Calculated properties

HISS gives tetragonal Pd2ScSi2 (space group I4/mmm) an average DOS within approximately ±0.2 eV of the Fermi level of 0.393 states/eV per atom.

Tersoff (force field) predicts that trigonal GeSi7 (space group P3m1) ((10-10) biaxial strain, ε = -1%) has a V/N of 20 Å³ per atom.

GGA-PBEsol gives trigonal BaO6SnW (space group P312) (remark: without LO-TO splitting) a top zone-centre optical mode of 763 cm-1.

rSCAN gives orthorhombic AlN2Sc (space group Pmmn) (uniaxially strained by +3% along [100]) a V/N of 10 Å³ per atom.

WC predicts that tetragonal PtTiY (space group P4/nmm) (same cell size and shape as YScPt) has an average DOS within approximately ±0.2 eV of the Fermi level of 1.120 states/eV per atom.

AM05+U predicts that anti-ThCr2Si2-type BiEr2O2 has an average DOS within approximately ±0.2 eV of the Fermi level of 1.914 states/eV per atom, an electron spin polarization in an energy window around EF of -89.99 % and a largest atomic spin magnetic moment of 2.682 μ_B.

HSE06 hybrid DFT predicts that rhombohedral HfMg2O6Ti (space group R3) (ε = +1.5% along [0001], all other strain components zero) has a computed band gap Eg of 5.3 eV.

PET-OMAD-S+D3(BJ) (machine-learned potential) predicts that HgMgSe2 (space group Pmc21) has a V/N of 26 Å³ per atom.

GGA-PBEsol gives half-Heusler AuPbSc (remark: without LO-TO splitting) a top zone-centre optical mode of 184 cm-1.

GGA-PBEsol gives rock-salt lanthanum antimonide a V/N of 34 Å³ per atom. Experimentally, LaSb (Fm-3m) has a volume of 34.17 Å³/atom (diffraction).

DFT-LDA gives tetragonal BGaP2 (space group P-4m2) (uniaxially strained by -1.6% along [100]) a V/N of 15 Å³ per atom.

r2SCAN+D3(BJ)+SOC predicts that La2TiNbGe2 (space group P-4m2) (+1% biaxial strain in the (001) plane) has a V/N of 23 Å³ per atom.

r2SCAN meta-GGA predicts that orthorhombic CdMgSSe (space group Pmm2) has a computed direct band gap of 2.161 eV.

MS-B86bl predicts that rhombohedral AlAsGaN (space group R3m) has an average DOS within approximately ±0.2 eV of the Fermi level of 0.146 states/eV per atom.

r2SCAN meta-GGA predicts that HfMo2N2 (space group Immm) has an enthalpy of formation of -0.7 eV/atom.

vdW-DF predicts that tetragonal Au2CaMg (space group P4/mmm) has an enthalpy of formation of -0.8 eV/atom.

HSE06+D3(BJ) predicts that ZnBi2Te (space group R3m) (on the lattice of ZnSb2Te) has a computed direct band gap of 0.548 eV.

GGA-PBEsol predicts that monoclinic O8SiSn3 (space group C2) has a highest Γ-point phonon frequency of the simulation cell of 948.3 cm-1 and a ΔE_mix vs. I-4 SnO2 and I-4 SiO2 of 7.853 meV atom⁻¹.

DFT-LDA predicts that tetragonal IrNiW2 (space group P4/mmm) (same cell size and shape as W2IrRh) has an average DOS within approximately ±0.2 eV of the Fermi level of 0.851 states/eV per atom and a Fermi-surface average of vF of 3.999 10⁵ m/s.

PET-MAD-S 1.6 (machine-learned potential) predicts that rhombohedral Se2Te5Zn7 (space group R3m) has an enthalpy of formation of -0.7 eV/atom.

GGA-PBEsol predicts that trigonal Cd3S2SnTe2 (space group P3m1) (under 6 GPa) has a lowest ω_opt(Γ) (< 0 if imaginary) of -36.01 cm-1.

Stillinger-Weber (force field) predicts that rhombohedral Cd3Hg2S4Se (space group R3m) has a single-crystal elastic constant C44 of 28.54 GPa, a Voigt-Reuss-Hill Poisson ratio ν_VRH of 0.277, a polycrystalline longitudinal sound velocity of 4.101 km s⁻¹, an isotropic aggregate VS of 2.277 km s⁻¹ and an elastic-constant Debye temperature TD of 256.5 K.

M06-2X gives tetragonal InN4ScY2 (space group P4/mmm) ((001) biaxial strain, ε = -1.5%) a computed band gap Eg of 4.1 eV.

HSE06 hybrid DFT predicts that cubic SnZn2 (space group Fm-3m) has a computed band gap Eg of 0.0 eV.

SCAN gives tetragonal Cd3S4Zn (space group I-42m) (remark: doubtful: it includes the strain energy of another functional's geometry) an enthalpy of formation of -0.8 eV/atom.

optB88-vdW gives CsPbIrH6 (space group P3m1) an enthalpy of formation of -0.3 eV/atom.

HISS predicts that orthorhombic Rh2W (space group Immm) (remark: without LO-TO splitting) has a top zone-centre optical mode of 242 cm-1.

AK13 gives rhombohedral Cl6InNa2Sc (space group R3) a harmonic mean of the directional hole effective masses of 2.815 m_0.

GGA-PBEsol gives orthorhombic CGe3PbSi3 (space group Amm2) (same cell size and shape as SnSi3CGe3) a computed band gap Eg of 0.0 eV.

r2SCAN meta-GGA predicts that Ca2OTe (space group P4/nmm) has a V/N of 23 Å³ per atom.

HSE06 hybrid DFT gives Rh2PtSn (space group P4/mmm) a V/N of 15 Å³ per atom.

PBEsol+DMFT predicts that NbCo4Ag (space group F-43m) has a largest persistent d-electron local moment in the paramagnet of 0.433 μ_B, a highest instantaneous on-site magnetic moment of the d electrons of 1.758 μ_B and a m*/m_band of 1.735.